Computed values

Calculations on a substitutional P impurity at the O site (next to 1 Nb) in B-Nb2O5 (site fraction 1/20) with LDA (remark: doubtful) yield a net magnetic moment of the simulation cell (spin only) of 0.390 Bohr magnetons and a highest spin magnetic moment among all atomic sites of 0.129 Bohr magnetons.

In the lab, CuS2 (Pa-3) shows a = 5.79 Å (pyrite, synthesized under high pressure) and a density of 4.24 g/cm³ (pyrite type). With r²SCAN, we obtain for CuS2 in Pa-3, cubic an a-axis lattice constant of 5.784 angstrom, a density ρ of 4.382 g cm⁻³, an average nearest-neighbor distance ⟨d_NN⟩ of 2.159 angstrom and a smallest interatomic separation of 2.012 angstrom.

With revPBE, we obtain for the (100) surface of K2S3 in Cmc21 (10.7 Å film) a calculated E_g of 1.45 eV.

Calculations on a (110) slab of zinc-blende NNb (10.1 Å thin film) with PBE yield an average nearest-neighbor distance ⟨d_NN⟩ of 2.019 angstrom, a slab thickness between the outermost nuclei of 8.780 angstrom and a smallest interatomic separation of 1.954 angstrom.

Calculations on a (11-20) slab of CoFeSi4 in R-3m, rhombohedral (7.6 Å thin film) with PBEsol (remark: doubtful) yield an average nearest-neighbor distance ⟨d_NN⟩ of 2.291 angstrom, a slab thickness between the outermost nuclei of 5.889 angstrom and a smallest interatomic separation of 2.265 angstrom.

Calculations on a (11-20) slab of WC-type NTa (8.8 Å thin film) with r²SCAN yield a near-Fermi-level density of states (DOS, window half-width ≈ 0.2 eV) of 0.474 states/eV per atom.

With PBEsol, we obtain for GeHfO8SiZr in I-4, tetragonal a density ρ of 6.896 g cm⁻³, an average nearest-neighbor distance ⟨d_NN⟩ of 1.788 angstrom, an a-axis lattice constant of 4.791 angstrom, a unit-cell parameter c of 10.46 angstrom, a mean Zr–neighbor distance (8 nearest neighbors) of 2.201 angstrom and a mean Hf–neighbor distance (8 nearest neighbors) of 2.176 angstrom.

As measured, undoped Cu3Se4Ta (P-43m) has a band gap of 2.43 eV (powder, optical absorption). Calculations on a substitutional Te impurity at the Se site in Cu3Se4Ta in P-43m, cubic (site fraction 1/16) with HSE06 yield a calculated width of the largest electronic gap close to E_F of 2.301 eV and a calculated energy gap between occupied and unoccupied states of 2.301 eV.